{"compound": "Ni2Sn", "space_group": "No. 194", "method": "DFT (r2SCAN)", "lattice parameter along the a axis [Å]": 4.248, "c lattice constant [Å]": 5.228, "density [g/cm3]": 9.596, "mean nearest-neighbour distance [Å]": 2.506}
{"compound": "cubic CaF3Tl", "method": "DFT (PBEsol)", "bulk modulus K [GPa]": 57}
{"compound": "PdSe", "space_group": "No. 194", "system": "ε_[0001] = -1%, uniaxial", "method": "DFT (r2SCAN)", "average volume per atom [Å³ per atom]": 18.4, "observed": "unstrained PdSe (P42/mbc): volume = 19.50 Å³/atom (153 K, diffraction)"}
{"compound": "AlBGaN3", "space_group": "No. 156", "method": "WC", "computed E_g (direct) [eV]": 3.165}
{"compound": "Cu3LiSn2", "space_group": "No. 164", "method": "PET-MAD-S 1.6 (machine-learned potential)", "average volume per atom [Å³ per atom]": 17.9}
{"compound": "AgCaCrF6", "space_group": "No. 163", "method": "PBE+U", "average volume per atom [Å³ per atom]": 14.8}
{"compound": "CoPd2PtSi4", "space_group": "No. 6", "system": "ε_[010] = +3%, uniaxial", "method": "DFT (PBE)", "mean density of states in a window of roughly ±0.2 eV centred on E_F [states/eV per atom]": 0.257}
{"compound": "BaYbPBr", "space_group": "R3m", "system": "-2.4% uniaxial strain along [0001]", "method": "DFT (PBE)", "average volume per atom [Å³ per atom]": 31.8}
{"compound": "AlC2V", "space_group": "No. 156", "method": "DFT (PBEsol)", "average volume per atom [Å³ per atom]": 10.4}
{"compound": "Bi3N5", "space_group": "Imm2", "method": "DFT (LDA)", "heat of formation [eV atom⁻¹]": 1.13}
{"compound": "CdCl2-type CoCl2", "space_group": "R-3m", "system": "-0.75% biaxial strain in the (0001) plane", "method": "rev-vdW-DF2", "remark": "without LO-TO splitting", "highest-frequency Γ mode without LO–TO splitting [cm^-1]": 258}
{"compound": "Hg3Na", "space_group": "No. 221", "method": "PET-MAD-S 1.6 (machine-learned potential)", "bulk modulus K [GPa]": 25}
{"compound": "In3Al5N8", "space_group": "Pm", "method": "hybrid DFT (HSE06)", "computed E_g (direct) [eV]": 2.828}
{"compound": "Zn7S4Se3", "space_group": "R3m", "system": "+2.4% biaxial strain in the (0001) plane", "method": "DFT (PBEsol)", "average volume per atom [Å³ per atom]": 21.2}
{"compound": "Al2Co4NbTi", "space_group": "No. 25", "method": "DFT (PBEsol)", "lattice parameter along the a axis [Å]": 3.648, "unit-cell parameter b [Å]": 3.842, "c lattice constant [Å]": 7.152, "density [g/cm3]": 7.131, "mean nearest-neighbour distance [Å]": 2.471, "d_min(Ti–first shell) [Å]": 2.381}
{"compound": "Cu2CdSnO4", "space_group": "C2/m", "system": "+1.5% biaxial strain in the (001) plane", "method": "DFT (LDA)", "remark": "doubtful: the gap is so narrow that the bands may be crossed or inverted", "computed E_g [eV]": 0.02}